Formula & Space group & Case & experimental value & Method & Remark & Result \\
\hline
tetragonal ordered Mg₀.₂₅Cd₀.₅Hg₀.₂₅S & I4̄2m, #121 & ε = +1.6% along [100], all other strain components zero & - & DFT-HSE06 & - & calculated band gap 2.16 eV \\
triclinic C₁₂H₁₀P₂Te₂ & P1, #1 & - & - & r2SCAN+D3(BJ)-ATM+SOC & - & mean atomic volume 13.5 A^3/atom \\
triclinic ordered PdSi₂.₅Ge₀.₅P₂ & P1, #1 & uniaxial strain ε = -1.5% along [010] & - & vdW-DF2 & doubtful: the gap is so narrow that the bands may be crossed or inverted & calculated band gap 0.10 eV \\
trigonal SnZr₂S₂Se₄ & P3m1, #156 & - & - & rVV10 & - & bulk elastic modulus 36 GPa \\
Rh3Zn & Imm2 & +1.5% biaxial strain in the (100) plane & - & v2-sregTM & - & D(E) averaged from about 0.2 eV below to about 0.2 eV above EF 0.760 states/eV per atom; avg. Fermi velocity vF 3.920 10⁵ m/s \\
tetragonal Li₂CsCl₃ & P4̄m2, #115 & - & - & DFT-PBEsol & doubtful: two programs disagree under PBEsol & electron band mass 0.42 mₑ \\
orthorhombic HfO₂ & Pca2₁, #29 & - & - & DFT-PBEsol & - & orientationally averaged effective hole mass (harmonic average) 2.032 mₑ \\
CO2 & P42/mnm & - & CO2 (Pa-3): volume 14.82 Å³/atom (150 K, diffraction) & r2SCAN+D3(BJ) & - & mean atomic volume 13.5 A^3/atom \\
tetragonal Sn₄MgSe₅ & I4/m, #87 & - & - & DFT-PBEsol & - & mean atomic volume 25.5 A^3/atom \\
gamma′-AlNi₃ & Pm3̄m, #221 & +1% equibiaxial strain in (001) & - & EAM (force field) & - & mean atomic volume 11.0 A^3/atom \\
NbOBr3 & Aem2 & - & - & MS1 & - & calculated band gap 2.13 eV \\
Sc5Ni4Ga & P4/mmm & - & - & PET-OMat-S (machine-learned potential) & - & mean atomic volume 16.5 A^3/atom \\
rhombohedral C₆H₁₈Cr₂N₁₂ & R3̄, #148 & - & - & DFT-HSE06 & - & electron band mass 3.05 mₑ \\
monoclinic PtTi₂S₄Se₂ & Cm, #8 & - & - & PBEsol+DMFT & - & maximum PM-phase persistent d-shell moment 0.035 μB; highest instantaneous on-site magnetic moment of the d electrons 1.465 μB \\
trigonal BeHgMgS₃ & P3m1, #156 & - & - & DFT-PBEsol & - & stiffness matrix element C13 49.14 GPa; stiffness matrix element C33 144.9 GPa; stiffness matrix element C44 11.44 GPa; Poisson's ratio from the Hill-averaged bulk and shear moduli 0.376; polycrystalline P-wave velocity 4.449 km/s; isotropic aggregate VS 1.986 km/s \\
moganite (SiO₂) & - & under +3% shear between [010] and [001] & - & DFT-r2SCAN & doubtful & orientationally averaged effective hole mass (harmonic average) 3.121 mₑ \\